Simulation summary

Formula & Symmetry & observed & Method & Mean atomic volume [A^3/atom] \\
\hline
TaNbCSe2 & C2/m & - & r²SCAN+D3(BJ) & 17.3 \\
SrIr2Si2 & I4/mmm & - & PBEsol & 17.4 \\
NbAgCu4 intermetallic & F-43m & - & LDA & 12.6 \\
epsilon-titanium monoxide & - & TiO (Fm-3m): volume 9.89 Å³/atom (diffraction) & rSCAN & 10.3 \\